Simulation summary

With GGA-PBEsol, we obtain for Ga₂NAs [R3m] (P = 6 GPa) a volume of 16 Å³ per atom.

Calculations on In₅Ga₂N₃As₄ [R3m] with GGA-PBEsol yield a volume of 21 Å³ per atom.

Calculations on Mg₂IrSi₂ [P4/mbm] with HSE yield a volume of 16 Å³ per atom.

When ScRbO2 (P63/mmc) is measured, the volume is 14.63 Å³/atom (diffraction). Calculations on ScRbO₂ [P6₃/mmc] with MACE-MPA-0 (machine-learned potential) yield a volume of 17 Å³ per atom.

Calculations on inverse perovskite Ti₃InN with MACE-MPA-0 (machine-learned potential) yield a volume of 15 Å³ per atom.

With GGA-PBEsol, we obtain for ZrSe [Cmcm] a volume of 19 Å³ per atom.

Calculations on Ir₂Pt [Immm] with BEEF-vdW yield a volume of 15 Å³ per atom.

With r²SCAN, we obtain for Cs₂Na₂HfSe₃S [P1] a volume of 38 Å³ per atom.

Calculations on TaRhIrAl [Pmmm] with MACE-MPA-0 (machine-learned potential) yield a volume of 15 Å³ per atom.

With GGA-PBEsol, we obtain for CdHgS2 [I-42d] a volume of 25 Å³ per atom.

In experiments on PbBi2S4 (Pnma), the volume is 24.86 Å³/atom (diffraction). With rev-vdW-DF2, we obtain for PbBi₂S₄ [R3̄m] a volume of 27 Å³ per atom.

With PET-OMAD-S+D3(BJ) (machine-learned potential), we obtain for BaSeSO₆ [R3] a volume of 22 Å³ per atom.

With LAK, we obtain for NbWGe₂Si₂ [Cmmm] a volume of 15 Å³ per atom.

With HSE, we obtain for HfZrTi₂Ni₄Ge₄ [Pm] a volume of 16 Å³ per atom.

With GFN1-xTB (tight binding), we obtain for In₄NPAs₂ [Amm2] a volume of 24 Å³ per atom.

With GGA-PBEsol, we obtain for SrPdCl₆ [R3̄m] a volume of 27 Å³ per atom.